DFT results

V2AgGa (P2_1/m) by HSE12s -> volume per atom 14.7 A^3/atom
trisodium antimonate (Na3SbO4) (P4_122) by DFT-PBEsol -> volume per atom 12.3 A^3/atom; vs experimental value: Na3SbO4 (P2/c): volume = 12.21 Å³/atom (diffraction)
CdHg2S3 (Cmc21) by PET-MAD-S 1.6 (machine-learned potential) -> volume per atom 25.9 A^3/atom
Sc4Au3Sn (R-3m) by DFT-r2SCAN -> volume per atom 20.4 A^3/atom
ordered MgS0.6Te0.4 (Immm) by DFT-PBEsol -> volume per atom 20.7 A^3/atom
Ta5W4Cu (P4/mmm) by EAM (force field) -> volume per atom 16.4 A^3/atom
In2SnBr2I2 (C2/m) by PET-OMat-S (machine-learned potential) -> volume per atom 39.6 A^3/atom
Zr2Nb3MoN6 (Amm2) by DFT-r2SCAN -> volume per atom 11.0 A^3/atom
TiSe2S (P2_1/m) by HSE06+D3 -> volume per atom 20.5 A^3/atom
Sr5CaSe6 (P-62m) by DFT-PBEsol -> volume per atom 29.2 A^3/atom
RbLiZnO2 (C2/m) by DFT-PBEsol -> volume per atom 13.5 A^3/atom
Nb5Au (Cmmm) by r2SCAN+SOC -> volume per atom 17.7 A^3/atom
HgZn2Te3 (I-4m2) by PET-MAD-S 1.6 (machine-learned potential) -> volume per atom 30.7 A^3/atom
CsZnAs (P4/nmm) by DFT-PBEsol -> volume per atom 27.6 A^3/atom
ordered Hf0.75Ti0.25Se2 (P1) by DFT-r2SCAN -> volume per atom 22.2 A^3/atom
ordered MnAl0.25Ga0.75Ge (I4mm) by DFT-r2SCAN -> volume per atom 15.1 A^3/atom